With LDA, we obtain for the magnesium zinc iodide MgZnI4 (P2/m, monoclinic) an average volume per atom of 30.0 Å³ per atom.
Calculations on ThPTe (P4/nmm, tetragonal) with PBEsol yield an average volume per atom of 25.3 Å³ per atom.
Calculations on TiMg2SiO6 (Cm, monoclinic) with PBE yield an average volume per atom of 10.1 Å³ per atom.
Calculations on the lead cadmium telluride PbCdTe2 (R3m, rhombohedral) with PET-OMat-S+D3(BJ) (machine-learned potential) yield an average volume per atom of 37.6 Å³ per atom.
With PBEsol, we obtain for Nb3Ta3As2P4 (Cm, monoclinic) an average volume per atom of 16.0 Å³ per atom.
With MACE-MPA-0+D3(BJ) (machine-learned potential), we obtain for BiBaO2Br (I4mm, tetragonal) an average volume per atom of 22.8 Å³ per atom.
Calculations on Hf4TeS3O20 (Pm, monoclinic) with SevenNet-l3i5 (machine-learned potential) yield an average volume per atom of 16.5 Å³ per atom.
With PBE, we obtain for orthorhombic NiGe (Pnma) an average volume per atom of 13.7 Å³ per atom. When NiGe (Pnma) is measured, the volume is 13.40 Å³/atom (diffraction).
With PET-OMat-S (machine-learned potential), we obtain for rock-salt NaCl (Fm-3m, cubic) an average volume per atom of 23.1 Å³ per atom. When NaCl (Fm-3m) is measured, the volume is 22.43 Å³/atom (298 K, diffraction).
With SevenNet-0 (machine-learned potential), we obtain for the barium lead tin oxide BaPbSn2O6 (I-42m, tetragonal) an average volume per atom of 14.4 Å³ per atom.
With PBE, we obtain for the hafnium titanium nitride Hf3TiN4 (Pm-3m, cubic) an average volume per atom of 11.2 Å³ per atom.
With vdW-DF2, we obtain for the copper chromium bromide CuCrBr4 (P2/m, monoclinic) an average volume per atom of 27.7 Å³ per atom.